{"formula": "LiFeZr2O6", "sg": "R3", "xc": "WC", "largest atomic spin magnetic moment [μB]": 3.788}
{"formula": "monoclinic Gd3CsNa2S6", "sg": "C2/m", "xc": "AM05+U", "largest atomic spin magnetic moment [μB]": 6.880}
{"formula": "triclinic LiRuCl6", "sg": "P-1", "xc": "optPBE-vdW", "largest atomic spin magnetic moment [μB]": 1.609}
{"formula": "stannite Ag2CoSnS4", "case": "(100)-plane biaxial strain: +1.6%", "xc": "PBEsol+U", "largest atomic spin magnetic moment [μB]": 2.622}
{"formula": "rhombohedral Cu2MoBr6", "sg": "R-3", "case": "(0001)-plane biaxial strain: +2.4%", "xc": "HSE06+D3(BJ)", "largest atomic spin magnetic moment [μB]": 1.676, "strain energy E_s [meV atom⁻¹]": 6.058, "mean in-plane stress (negative in compression) [GPa]": 1.526}
{"formula": "triclinic CaVBr5Cl", "sg": "P1", "xc": "DFT-LDA", "largest atomic spin magnetic moment [μB]": 1.101}
{"formula": "monoclinic CaCoS2O8", "sg": "C2/m", "xc": "AM05+U+SOC", "largest atomic spin magnetic moment [μB]": 2.772, "maximum absolute site-resolved orbital moment m_orb [μB]": 0.170}
{"formula": "rhombohedral RbCoF6", "sg": "R-3m", "xc": "GGA-PBEsol", "remark": "doubtful: two programs disagree under PBEsol", "largest atomic spin magnetic moment [μB]": 1.320}
{"formula": "Ba2LaRuO6", "sg": "R-3", "case": "+1.5% biaxial strain in the (0001) plane, other dimensions held", "xc": "HLE17", "remark": "not the ground state", "largest atomic spin magnetic moment [μB]": 2.135, "lab value": "unstrained Ba2LaRuO6 (P-1): ordered moment 1.96 μB (powder, for Ru, neutron diffraction)"}
{"formula": "CuSiSO2", "sg": "Pmc21", "case": "at 4 GPa", "xc": "vdW-DF-C09", "remark": "doubtful: the run may have ended in a false, metastable or unconverged electronic or spin state", "largest atomic spin magnetic moment [μB]": 0.001}
{"formula": "trigonal BaCoAsO6", "sg": "P312", "case": "lattice fixed to that of BaRhAsO6", "xc": "r2SCAN+rVV10", "largest atomic spin magnetic moment [μB]": 1.433}
{"formula": "orthorhombic MgVO3", "sg": "Cmcm", "case": "-3% [001] uniaxial strain, lateral dimensions fixed", "xc": "SCAN+rVV10", "largest atomic spin magnetic moment [μB]": 1.008}